Calculated properties

Within PET-MAD-S 1.6 (machine-learned potential), Ta₃W₂Mo (space group Cmmm, orthorhombic) (+0.5% (100) biaxial strain) is found to have a mean atomic volume of 16.9 Å3/atom.

Experimentally, LaFeO3 (Pnma) has a volume of 12.14 Å³/atom (275 K, diffraction). Within PET-OMat-S (machine-learned potential), lanthanum orthoferrite (LaFeO₃) (space group Pm3̄m, cubic) is found to have a mean atomic volume of 12.4 Å3/atom.

Within r2SCAN, Ti2PtNiSi2 (space group R3m) (+1.2% uniaxial strain along [11-20]) is found to have a mean atomic volume of 15.6 Å3/atom.

Within MACE-MPA-0 (machine-learned potential), TiSnN2H2 (space group P4mm) is found to have a mean atomic volume of 10.8 Å3/atom.

Experimentally, unstrained MnO2 (P42/mnm) has a volume of 9.24 Å³/atom (diffraction). Within PBEsol, manganese dioxide (MnO₂) (space group Pnnm, orthorhombic) (+1% (001) biaxial strain) is found to have a mean atomic volume of 9.1 Å3/atom.

MoAg (space group Pm3̄m, cubic) was studied in mBEEF, where its mean atomic volume equals 16.1 Å3/atom.

Rh5Ag (space group Cmmm) was studied in HSE06, where its mean atomic volume equals 14.1 Å3/atom.

Ta₇Co₆ (space group R3̄m, rhombohedral) was studied in PET-MAD-S 1.6 (machine-learned potential), where its mean atomic volume equals 14.1 Å3/atom.

La₂LuNiAl₃Ge₂ (space group Amm2, orthorhombic) (+3% uniaxial strain parallel to [010]) was studied in PBEsol, where its mean atomic volume equals 20.5 Å3/atom.

Within PBEsol, CrAl₁₂ (space group Im3̄, cubic) is found to have a mean atomic volume of 16.0 Å3/atom.

Within HSE06, RuCoNi2Si8 (space group R-3m) (at 12 GPa) is found to have a mean atomic volume of 12.4 Å3/atom.

Within r2SCAN+rVV10, NiAg4 (space group Immm) is found to have a mean atomic volume of 15.6 Å3/atom.

Within r2SCAN+rVV10, PoSe2 (space group R-3m) (+2% uniaxial strain along [1-100]) is found to have a mean atomic volume of 29.7 Å3/atom.

YAu₅Al₂ (space group I4/mmm, tetragonal) was studied in r2SCAN, where its mean atomic volume equals 18.0 Å3/atom.

YGe₃ (space group Cmcm, orthorhombic) (pressure: 4 GPa) was studied in HSE06, where its mean atomic volume equals 19.6 Å3/atom.

D1a TiCu₄ was studied in EAM (force field), where its mean atomic volume equals 12.9 Å3/atom.

Mg₂CdI₆ (space group C2/m, monoclinic) (pressure: 8 GPa) was studied in r2SCAN+D3(BJ), where its mean atomic volume equals 28.1 Å3/atom.

Within PBEsol, In₂PSb (space group Pmc2₁, orthorhombic) is found to have a mean atomic volume of 29.7 Å3/atom.

CrZn (space group P4/nmm, tetragonal) (AFM ↑↓↑↓) was studied in LDA, where its mean atomic volume equals 12.1 Å3/atom.

Nb₃HfO₈ (space group Pmmm, orthorhombic) (-1% uniaxial strain parallel to [100]) was studied in PET-OMAD-S (machine-learned potential), where its mean atomic volume equals 11.9 Å3/atom.

Within PBEsol, Ru₅Ni (space group Cmmm, orthorhombic) is found to have a mean atomic volume of 12.9 Å3/atom.

Experiment gives Al2Se3 (Cc) at ambient pressure a volume of 24.63 Å³/atom (diffraction). aluminium selenide (Al₂Se₃) (space group Pna2₁, orthorhombic) (pressure: 3 GPa) was studied in PET-MAD-S 1.6 (machine-learned potential), where its mean atomic volume equals 20.9 Å3/atom.

LuNi2TaO6 (space group R3) was studied in r2SCAN, where its mean atomic volume equals 11.2 Å3/atom.

Co₃Ni (space group I4/mmm, tetragonal) (-1% uniaxial strain parallel to [110]) was studied in MEAM (force field), where its mean atomic volume equals 11.0 Å3/atom.